Simulation summary

Formula  Symmetry  System  measured  Functional  Remark  Result
Ga3AlAs3Bi  R3m  -  -  HSE06 hybrid DFT  -  energy of formation -0.33 eV/atom
MgPb2SSe2  P3m1  -  -  WC  -  volume 25.2 Å³/atom
MgSnO3  R3c  -  -  DFT-LDA  -  calculated smallest direct gap 2.741 eV
CsRbTe2  Pmc21  -1% biaxial strain in the (001) plane  -  GLLB-SC  -  calculated smallest direct gap 2.101 eV
ScLa2Y  P4/mmm  -  -  DFT (PBEsol)  -  calculated band gap 0.00 eV
ordered Cd0.25Hg0.25Zn0.5Te  P-42m  -  -  Stillinger-Weber (force field)  -  shear modulus (Hill average) 18.29 GPa; Young's modulus (Hill average) 48.63 GPa; elastic constant C11 67.94 GPa; elastic constant C12 40.70 GPa; elastic constant C13 36.32 GPa; elastic constant C33 64.98 GPa
IrPt2  P-3m1  -  -  r2SCAN meta-GGA  -  lowest optical phonon at the zone centre (negative if imaginary) 80.52 cm⁻¹; resistivity from phonons at 300 K (in the basal plane) 10.72 μΩ cm; resistivity from phonons at 300 K (along c) 11.59 μΩ cm; electron-phonon coupling constant λ 0.541; electrons' mean free path at 300 K 4.777 nm
zincblende aluminium nitride  -  uniaxial strain ε = +1.5% along [111]  AlN (F-43m): smallest direct gap 5.93 eV (film, spectroscopic ellipsometry)  GLLB-SC  -  calculated smallest direct gap 6.245 eV
ordered LiCdBr0.5Cl2.5  P1  -  -  r2SCAN+rVV10  -  energy of formation -1.65 eV/atom
TiNbN2  Pmm2  -  -  HSE06 hybrid DFT  -  calculated band gap 0.00 eV
NbGeAs  P4/nmm  -  -  HSE06 hybrid DFT  doubtful: it includes the strain energy of another functional's geometry  energy of formation -0.57 eV/atom
molybdenum dinitride  P-6m2  -  -  r2SCAN meta-GGA  -  volume 9.5 Å³/atom
HfPd2O6  P-31m  -  -  HSE06 hybrid DFT  -  calculated band gap 2.62 eV
indium sesquiselenide  Cm  -  -  PET-MAD-S 1.6+D3(BJ) (machine-learned potential)  -  highest zone-centre vibration of the computed cell 215.4 cm⁻¹
magnesium germanium nitride  P3m1  uniaxial strain ε = -1% along [0001]  -  AM05  -  energy relative to the unstrained cell 1.019 meV/atom; uniaxial stress, positive in tension -2.542 GPa
LiZrRhSi  F-43m  -  -  PET-MAD-S 1.6 (machine-learned potential)  -  volume 14.7 Å³/atom